| formula | symmetry | system | method | remark | result | experiment |
|---|---|---|---|---|---|---|
| double perovskite La2MnNiO6 | No. 14 | neutral O vacancy (V(O)) (site 1 of 3), 40-atom host supercell, chemical potentials taken from the elemental phases | PBEsol | - | formation energy 3.7 eV | - |
| Hf2S3Se | P-3m1 | sheet, 1 layer | HSEsol | - | calculated smallest direct gap 1.587 eV | - |
| Ca1 Mg2 S3 | No. 71 | - | HISS | - | calculated smallest direct gap 4.834 eV; hole mass (harmonic mean over directions) 0.541 m_e | - |
| Fe1 O5 P1 Zn1 | No. 2 | - | TASK | - | largest spin moment on one atom 4.232 μB | - |
| Sr2AlNbO6 | Fm-3m | In substituting for Nb, 1 in 4 | r²SCANh | doubtful: the run may have ended in a false, metastable or unconverged electronic or spin state | calculated widest gap near the Fermi level 3.817 eV; net spin moment of the cell 0.500 μB; largest spin moment on one atom 0.052 μB | - |
| (001)-oriented As1 Ca1 Li1 surface | No. 62 | t_film = 3.9 Å | MS0 | - | electron affinity 1.6 eV | - |
| NbW2SnS8 | P3m1 | neutral W vacancy (site 2 of 2), 36-atom cell, from the pure elements | r²SCAN+rVV10 | - | formation energy 5.2 eV | - |
| C1 Si1 | No. 38 | - | HSE06 | - | calculated band gap 1.1 eV | C1 Si1 (4H polytype, P63mc): band gap 3.26 eV |
| Al1 Co5 Mo1 Ta1 | No. 38 | neutral Co antisite on the Mo site (Co(Mo)), 32-atom host supercell, chemical potentials taken from the elemental phases | r²SCAN+rVV10 | doubtful: the cells may be in different spin or electronic states, so their differences needn't come from the stated change | formation energy -0.9 eV | - |
| N2 Rb1 V1 | No. 227 | C-on-N substitution (C(N)), on 1 of 16 sublattice sites | r²SCAN+D3(BJ)-ATM | doubtful: the cell's symmetry or starting geometry may have kept it from a lower structure | substitution energy 3.4 eV | - |
| YScRh2Te2 | P-4m2 | - | HSE06 | - | energy of mixing from ScRhTe and YRhTe in the F-43m structure 9.9 meV/atom | - |
| Ge4 La2 Pd3 Zn1 | No. 115 | - | r2SCAN | - | density of states within about 0.4 eV of the Fermi level 0.390 states/eV per atom | - |
| Ge4 La2 Ni3 Pt1 | No. 115 | - | PBEsol | - | volume 17 Å³/atom | - |
| (100)-oriented Co2 Ga5 La1 surface | No. 71 | t_film = 4.0 Å | HSE06 | - | calculated band gap 0.0 eV | - |
| NaLiO2 | P63/mmc | (11-20) surface, 6.6 Å film | r2SCAN | - | electron affinity 1.5 eV | - |
| In3 Pd2 | No. 164 | vanadium-on-In substitution (6-fold site), on 1 of 18 sublattice sites | HISS | - | density of states within about 0.4 eV of the Fermi level 0.233 states/eV per atom; spin polarisation near the Fermi level 1.73 %; net spin moment of the cell 2.939 μB; largest spin moment on one atom 2.735 μB | - |
| (111)-oriented body-centered cubic Na surface | - | t_film = 19.3 Å | r²SCAN+D3(BJ) | doubtful | density of states within about 0.2 eV of the Fermi level 0.556 states/eV per atom | - |
| C2 Ga1 V4 | No. 63 | - | LDA | - | density of states within about 0.4 eV of the Fermi level 0.653 states/eV per atom | - |
| Cu1 Pt1 Sr1 Zn1 | No. 160 | neutral Zn antisite on the Pt site (Zn(Pt)), 32-atom host supercell | r²SCAN+SOC | - | density of states within about 0.4 eV of the Fermi level 0.370 states/eV per atom | - |
| (100)-oriented Ca1 H4 Pt1 surface | No. 71 | t_film = 5.8 Å | PBEsol | - | surface energy 0.7 J/m2 | - |
| (10-10)-oriented Ba2 F6 Mg1 surface | No. 164 | t_film = 14.9 Å | HSE06 | - | mean distance to the nearest neighbour 2.155 Å; distance between the film's outermost nuclei 13.44 Å; shortest distance between two atoms 1.935 Å | - |
| (010)-oriented ordered In0.5Al0.5Se surface | No. 9 | t_film = 13.0 Å | HISS | - | calculated band gap 1.9 eV | - |
| Cl6 Fr2 Na1 Tl1 | No. 225 | - | r2SCAN | - | formation energy -1.7 eV/atom | - |
| C6 Nb1 Ta4 V1 | No. 164 | neutral vanadium vacancy (Vac(V)), 48-atom host supercell | HSE06 | - | density of states within about 0.4 eV of the Fermi level 0.284 states/eV per atom | - |